Computed values

Task: estimate the GAM result for Ba2CuO2ClBr [I4mm] (on the lattice of Sr2CuO2ClBr).
Answer: theoretical energy gap 0.00 eV

Task: estimate the AM05 result for trigonal Rb2LiCrI6 [P-3m1].
Answer: theoretical energy gap 0.92 eV

Q: What does r2SCAN+SOC give for hexagonal HfNi6Ge6 [P6/mmm]?
A: The theoretical energy gap is 0.00 eV.

Task: estimate the HSE result for breathing pyrochlore CuInCr4Se8 (UUDD spin arrangement).
Answer: theoretical energy gap 1.02 eV

Q: What does B1WC give for tetragonal Pb2MoWO8 [I-4]?
A: The theoretical energy gap is 4.19 eV.

Task: estimate the HSE result for SrPd2Pb2 [P4/nmm].
Answer: theoretical energy gap 0.00 eV

Task: estimate the HSE result for GeAs2S2Te2 [Pmm2] (at 0.5 GPa).
Answer: theoretical energy gap 0.00 eV

Task: estimate the HSE06+D3(BJ) result for triclinic C10H8N2O2Te [P-1].
Answer: theoretical energy gap 3.11 eV

Q: What does N12 give for tetragonal MgCu2SiS4 [I-42m]?
A: The theoretical energy gap is 2.20 eV.
Measurements on MgCu2SiS4 (Pmn21) find a band gap of 3.2 eV (powder, UV/Vis/NIR diffuse reflectance).

Q: What does r²SCAN give for rhombohedral In6GaAs6Sb [R3m] (biaxially strained by +3.6% in the (0001) plane, cell otherwise fixed)?
A: The theoretical energy gap is 0.00 eV.

Q: What does HSE give for monoclinic Co3Au3Sn2 [Pm] (cell parameters taken from Co3Cu3Sn2)?
A: The theoretical energy gap is 0.00 eV.

Task: estimate the PBEsol+DMFT result for orthorhombic Y2Fe8SiGe [Immm].
Answer: theoretical energy gap 0.00 eV

Q: What does GGA-PBEsol give for β-AgGaO2 (+1.8% shear, axes [001] and [010])?
A: The theoretical energy gap is 0.22 eV.
Experimentally, unstrained AgGaO2 (Pna21) has a band gap of 2.19 eV (powder).

Q: What does MS-PBEl give for orthorhombic ZrTaMo2S8 [Pmm2] (biaxially strained by +2% in the (010) plane)?
A: The theoretical energy gap is 0.00 eV.

Task: estimate the HSE result for tetragonal Zn2InP2 [I4/mmm].
Answer: theoretical energy gap 0.00 eV

Task: estimate the GGA-PBEsol result for hexagonal PtCoAl [P63/mmc].
Answer: theoretical energy gap 0.00 eV

Q: What does HSE give for monoclinic Ca2HgO2Cl2 [C2/m]?
A: The theoretical energy gap is 4.89 eV.

Task: estimate the HSE result for Mg3SnSi2O8 [C2/m].
Answer: theoretical energy gap 3.21 eV

Task: estimate the DFT-LDA result for trigonal Au4In3Sn3 [P3m1].
Answer: theoretical energy gap 0.00 eV

Q: What does GGA-PBEsol give for monoclinic LiS8 [Cm] (under 3 GPa pressure)?
A: The theoretical energy gap is 0.00 eV.

Q: What does r²SCAN give for Zn2GeVAs4 [I-42m] (on the lattice of Zn2GeSiAs4)?
A: The theoretical energy gap is 0.00 eV.

Q: What does HSE give for trigonal SrIr2O6 [P-31m] (+2.25% [0001] uniaxial strain, lateral dimensions fixed)?
A: The theoretical energy gap is 0.00 eV.

Q: What does HSE give for A-La2O3?
A: The theoretical energy gap is 5.28 eV.
When it is measured, the band gap is 5.9 eV.

Q: What does GW (G₀W₀@PBEsol) give for B2 PdAl [Pm-3m]?
A: The theoretical energy gap is 0.00 eV.

Q: What does PBEsol+SOC give for tetragonal Si [I4/mmm]?
A: The theoretical energy gap is 0.00 eV.
As measured, Si (diamond cubic, Fd-3m) has a band gap of 1.1 eV.

Task: estimate the HSE result for cubic VCo [Pm-3m] (+3% uniaxial strain parallel to [111]).
Answer: theoretical energy gap 0.00 eV

Task: estimate the r2SCAN0 result for monoclinic Sr6As3P [Cm].
Answer: theoretical energy gap 1.92 eV

Q: What does HSE give for Cd5MgS3Te3 [Cm]?
A: The theoretical energy gap is 1.58 eV.

Task: estimate the HSE06+D3(BJ) result for trigonal SnPt3Te8 [P-3m1] (biaxially strained by -1% in the (0001) plane).
Answer: theoretical energy gap 0.00 eV

Task: estimate the TM result for orthorhombic VFeIr2 [Pmmm].
Answer: theoretical energy gap 0.00 eV

Task: estimate the HSE result for tetragonal ScSF [P4/nmm].
Answer: theoretical energy gap 1.64 eV

Task: estimate the WC result for tetragonal Cr2NiAu [P4/mmm].
Answer: theoretical energy gap 0.00 eV